First-principles data

Compound	Symmetry	Case	Theory	Remark	Result	experimental value
14H-SiC	-	+0.8% uniaxial deformation along [11-20]	Tersoff (force field)	-	energy difference ΔE with respect to the unstrained lattice 1.003 meV atom⁻¹; uniaxial stress σ (positive in tension) 3.978 GPa	-
Al3As2Sb	I-4m2	-2% biaxial strain in the (001) plane	PBE	-	lattice parameter along the a axis 4.088 Å; c lattice constant 17.98 Å; ρ<sub>calc</sub> 3.896 g/cm³; average nearest-neighbor distance 2.513 Å; distance from antimony to the closest atom in its first coordination shell 2.628 Å; distance from antimony to the furthest atom in its first coordination sphere 2.628 Å	-
Zn<sub>2</sub>Y	Fd-3m	-	r²SCAN	-	Hill-averaged Poisson ratio 0.255; polycrystalline longitudinal sound velocity 4.571 km s⁻¹; transverse wave speed c<sub>T</sub> in a polycrystalline solid 2.620 km s⁻¹; Debye temperature from elastic constants 325.9 K	-
SnGeO<sub>4</sub>	Cmmm	+1.5% uniaxial deformation along [100]	PBEsol	-	energy difference ΔE with respect to the unstrained lattice 2.355 meV atom⁻¹; uniaxial stress σ (positive in tension) 4.963 GPa	-
Hf<sub>2</sub>SSe<sub>3</sub>	-	free-standing 2D crystal	HSEsol	-	calculated smallest valence-to-conduction band gap at the same k-point 1.396 eV	-
GeSi<sub>5</sub>	C2/m	-	PBEsol	-	ρ<sub>calc</sub> 2.883 g/cm³; average nearest-neighbor distance 2.357 Å; lattice parameter along the a axis 16.85 Å; length of lattice vector b 3.869 Å; c lattice constant 7.736 Å; angle β between the conventional lattice vectors a and c 103.3 °	-
AlIn<sub>5</sub>As<sub>6</sub>	P3m1	biaxially strained by -1.5% in the (0001) plane	PET-MAD-S 1.6+D3(BJ) (machine-learned potential)	-	V/N 26.5 Å3/atom	-
Ga<sub>5</sub>In<sub>3</sub>N<sub>8</sub>	P3m1	-	r²SCAN	-	conduction-band effective mass 0.11 m₀	-
TiSi4C5	P3m1	-	PBEsol	-	heat of formation -0.19 eV atom⁻¹	-
VHfNa<sub>2</sub>O<sub>4</sub>	P4/mmm	-	LDA	doubtful: it includes the strain energy of another functional's geometry	heat of formation -2.51 eV atom⁻¹	-
Al<sub>3</sub>Se<sub>2</sub>S	-	free-standing 2D crystal	r²SCAN	doubtful	conduction-band effective mass 0.52 m₀	-
MgPbSe2	R3m	-	PBE	-	V/N 32.9 Å3/atom	-
Mn<sub>2</sub>OSe	P-4m2	-	PET-OMat-S (machine-learned potential)	-	lowest optical-branch frequency at the BZ center (negative for an imaginary mode) 114.0 1/cm	-
Hf4Zr2SiGeO16	P-4m2	-	PET-OMat-S (machine-learned potential)	-	lowest optical-branch frequency at the BZ center (negative for an imaginary mode) -87.12 1/cm	-
CsRbCrF6	Cmcm	-	PBE+U	-	V/N 18.5 Å3/atom	-
α-SnO	P4/nmm	biaxially strained by +1% in the (001) plane	PBE+D3(BJ)	-	energy difference ΔE with respect to the unstrained lattice 1.549 meV atom⁻¹; mean in-plane normal stress in the tension-positive convention 1.594 GPa	-
AlInYN<sub>3</sub>	Imm2	-	PBEsol	-	V/N 11.8 Å3/atom	-
Rh	-	-	r²SCAN	-	V/N 13.8 Å3/atom	volume = 13.75 Å³/atom (diffraction)
Sc<sub>2</sub>CdTe<sub>4</sub>	I-4	-1.5% uniaxial deformation along [001]	PET-OMat-S (machine-learned potential)	-	V/N 37.9 Å3/atom	-
ZnSn<sub>2</sub>O<sub>3</sub>	P4/nmm	pressure: 1 GPa	r2SCAN+D3(BJ)	-	V/N 16.4 Å3/atom	-
InAlO<sub>3</sub>	R3c	biaxially strained by +1.6% in the (0001) plane	TASK	-	calculated smallest valence-to-conduction band gap at the same k-point 3.842 eV	-
Te	Pm-3m	-	r2SCAN+D3(BJ)	-	calculated bandgap 0.00 eV	Te (trigonal): band gap = 0.33 eV (thermal gap)
In<sub>4</sub>ISe<sub>2</sub>S	Cm	pressure: 2 GPa	rev-vdW-DF2	-	lattice parameter along the a axis 10.97 Å; length of lattice vector b 7.088 Å; c lattice constant 7.913 Å; ρ<sub>calc</sub> 5.941 g/cm³; average nearest-neighbor distance 2.817 Å; distance from selenium to the closest atom in its first coordination shell 2.679 Å	-
CdHgSe<sub>2</sub>	P3m1	pressure: 4 GPa	MS2	doubtful: so small a gap may close between the k-points	calculated bandgap 0.07 eV	-
AlB<sub>2</sub>N<sub>3</sub>	P-6m2	-	PET-MAD-S 1.6 (machine-learned potential)	doubtful: it includes the strain energy of another functional's geometry	heat of formation -0.61 eV atom⁻¹	-
MnCdSSe	R3m	-	PBEsol	not the ground state	average v<sub>F</sub> 3.323 10⁵ m/s; maximum local spin moment 4.205 μ_B	-
PbCdGeS4	I-4	+2.4% biaxial strain in the (001) plane, other dimensions held	PBEsol	-	energy difference ΔE with respect to the unstrained lattice 5.615 meV atom⁻¹; mean in-plane normal stress in the tension-positive convention 1.457 GPa	-
CoNi4Si10	I4/mmm	-3% uniaxial strain along [100]	LDA	-	electronic density of states near the Fermi level (within about 0.4 eV) 0.238 states/eV per atom	-
HfZrGe2O8	Cm	-	PBE	-	ρ<sub>calc</sub> 5.906 g/cm³; average nearest-neighbor distance 1.950 Å; lattice parameter along the a axis 10.97 Å; length of lattice vector b 3.855 Å; c lattice constant 7.711 Å; angle β between the conventional lattice vectors a and c 110.6 °	-
W2Se3Te	P3m1	at 4 GPa	GW (G0W0@PBEsol)	-	calculated bandgap 0.96 eV	-
wurtzite CdS	P6<sub>3</sub>mc	-1% uniaxial deformation along [11-20]	PBEsol	-	calculated smallest valence-to-conduction band gap at the same k-point 1.056 eV	unstrained CdS (P63mc): band gap = 2.4 eV (295 K)
CuAl	P4/mmm	biaxially strained by +2% in the (110) plane	r²SCAN	-	V/N 13.4 Å3/atom	unstrained CuAl (C2/m): volume = 14.03 Å³/atom (diffraction)